DFT results

Crystal & Space group & Case & Theory & Cell volume per atom [Å3/atom] & experimental value \\
\hline
ordered Hf$_{0.6}$Zr$_{0.4}$S$_{1.2}$Se$_{0.8}$ & P3m1, no. 156 & external pressure of 2 GPa & rev-vdW-DF2 & 22 & - \\
AgZnPO$_{4}$ & I$\bar{4}$, no. 82 & biaxially strained by +1.6% in the (001) plane & revM06 & 14 & unstrained AgZnPO4 (P21/c): volume 14.08 Å³/atom (296 K, diffraction) \\
AlB2-type NbB2 & P6/mmm & - & PBEsol & 9 & - \\
Rb$_{2}$TlPO$_{4}$ & I$\bar{4}$2m, no. 121 & - & r2SCAN & 20 & - \\
BeCu$_{2}$Cl$_{4}$ & I$\bar{4}$2m, no. 121 & - & BEEF-vdW & 21 & - \\
LiCuHgSnS$_{4}$ & I$\bar{4}$, no. 82 & - & r2SCAN+SOC & 22 & - \\
Hf$_{2}$PtSi$_{2}$ & Immm, no. 71 & - & r2SCAN+rVV10 & 16 & - \\
AuAgSn$_{4}$ & P4/mmm, no. 123 & - & r2SCAN+SOC & 25 & - \\
Li$_{2}$Pb$_{2}$Se$_{3}$ & C2/m, no. 12 & - & PBEsol & 25 & - \\
stannite Cu$_{2}$HgGeTe$_{4}$ & - & - & LDA & 28 & - \\
Bi4Al3GaO12 & P-1 & - & HSE06 & 11 & - \\
ordered LaMg$_{0.5}$Cd$_{0.5}$ & P4/mmm, no. 123 & - & TM & 30 & - \\
Ni$_{2}$AuIn & P4/mmm, no. 123 & - & PBEsol & 14 & - \\
ZrSSe & P6$_{3}$mc, no. 186 & - & r2SCAN+D3(BJ) & 24 & - \\
Heusler NbCo2Al & Fm-3m & - & HSE06 & 13 & - \\
WIr$_{2}$Ni & P4/mmm, no. 123 & - & PBEsol & 14 & - \\